First-principles data

| compound | symmetry | system | method | remark | result | measured |
|---|---|---|---|---|---|---|
| MgCu3O4 | P3m1, No. 156 | - | MACE-MPA-0 (machine-learned potential) | - | formation enthalpy -1.1 eV per atom | - |
| TaTiSi4 | Amm2, No. 38 | - | MS2 | doubtful: it includes the strain energy of another functional's geometry | formation enthalpy -0.3 eV per atom | - |
| CaLaAuSi3 | Amm2 | - | PW91 | doubtful | average DOS within approximately ±0.4 eV of the Fermi level 0.407 states/eV per atom | - |
| cuprite cuprous oxide | - | +2.4% biaxial (001) strain at constant perpendicular cell length | rigid-ion Morse (force field) | - | strain energy E_s 9.394 meV per atom; average in-plane stress (tensile positive) 4.520 GPa | - |
| VTiCN | P4/mmm, No. 123 | [001] axis strained uniaxially by -1% | DFT (PBE) | - | average DOS within approximately ±0.2 eV of the Fermi level 0.527 states/eV per atom; mean magnitude of the group velocity on the Fermi surface 4.967 10⁵ m/s | - |
| KScTi2O6 | P4/mmm, No. 123 | - | DFT (PBEsol) | without LO-TO splitting | maximum zone-center phonon frequency (no LO-TO splitting) 839 cm^-1 | - |
| Co2PdNi | R-3m, No. 166 | (0001) plane strained biaxially by -1% | MACE-MPA-0 (machine-learned potential) | - | volume per atom 12 Å^3/atom | - |
| Cd4Hg2STe5 | P3m1, No. 156 | [0001] axis strained uniaxially by +1% | DFT (PBE) | - | volume per atom 35 Å^3/atom | - |
| AlB2-type zirconium diboride | - | [11-20] axis strained uniaxially by +1.2% | PET-OMat-S (machine-learned potential) | - | strain energy E_s 2.166 meV per atom; uniaxial tensile stress (negative in compression) 5.568 GPa | - |
| Pt2Pd2SiGe3 | Pm, No. 6 | - | DFT (PBE) | - | ρ_calc 10.76 g/cm^3; mean nearest-neighbour distance 2.484 angstrom; lattice parameter a 5.790 angstrom; lattice parameter b 3.649 angstrom; c 6.204 angstrom; β (conventional cell) 90.31 degrees | - |
| GaP (gallium phosphide) | R-3m, No. 166 | (11-20) plane strained biaxially by +0.5% | PBE+D4 | - | hole effective mass (harmonic mean over directions) 0.215 mₑ; strain energy E_s 0.529 meV per atom; average in-plane stress (tensile positive) 0.898 GPa | unstrained GaP (cubic, F-43m): hole mass = 0.6 m_e |
| Cu2Se (copper(I) selenide) | Pn-3m, No. 224 | - | HSE06 hybrid DFT | - | calculated band gap 2.5 eV | Cu2Se (phase not stated): band gap = 1.4 eV |
| ZrGeO4 | P-4m2 | - | DFT-LDA | doubtful | hole effective mass (harmonic mean over directions) 1.501 mₑ | - |
| TiMoN2 | Pmm2 | -1% biaxial strain in the (100) plane | DFT (PBEsol) | - | strain energy E_s 4.829 meV per atom; average in-plane stress (tensile positive) -7.916 GPa | - |
| AlGa3N4 | P3m1, No. 156 | uniaxial strain ∥ [11-20]: -2.25%, transverse dimensions constant | DFT (PBE) | - | electron band mass 0.22 mₑ | - |
| BeNi | Pm-3m | - | DFT (PBE) | without LO-TO splitting | maximum zone-center phonon frequency (no LO-TO splitting) 480 cm^-1 | - |
| InAlN2 | P3m1, No. 156 | [0001] axis strained uniaxially by +3% | DFT (PBE) | - | calculated band gap 0.6 eV | Al0.5In0.5N (alloy, wurtzite, P63mc): optical gap = 2.56 eV (film, sputtered on sapphire, degenerate n-type 10^20-10^21 cm-3, Burstein-Moss shifted) |
| Ti2HfMoC4 | C2/m, No. 12 | - | DFT (PBEsol) | - | volume per atom 10 Å^3/atom | - |
| In2Ga2P2SbAs | Cm, No. 8 | - | PBE0 | - | calculated band gap 1.3 eV | - |
| ZrTaF6 | Fm-3m | - | PW91 | - | average DOS within approximately ±0.4 eV of the Fermi level 0.749 states/eV per atom | - |
| MgZn2O3 | Cm | - | PBE0@PBE | - | calculated band gap 3.9 eV | MgZn2O3 (alloy, P63mc): band gap = 3.99 eV (film, optical transmission) |
| Ba3ZrTi2O9 | Pmm2, No. 25 | at 16 GPa | DFT (PBE) | - | electron band mass 0.90 mₑ | - |
| AlBN2 | P3m1, No. 156 | - | PET-OMAD-S (machine-learned potential) | doubtful: it includes the strain energy of another functional's geometry | formation enthalpy -0.7 eV per atom | - |
| cubic barium zirconate | - | at 9 GPa | HSE06 hybrid DFT | - | calculated min. direct gap 5.009 eV | BaZrO3 (cubic perovskite, Pm-3m) at ambient pressure: smallest direct gap = 5.3 eV (Gamma-Gamma) |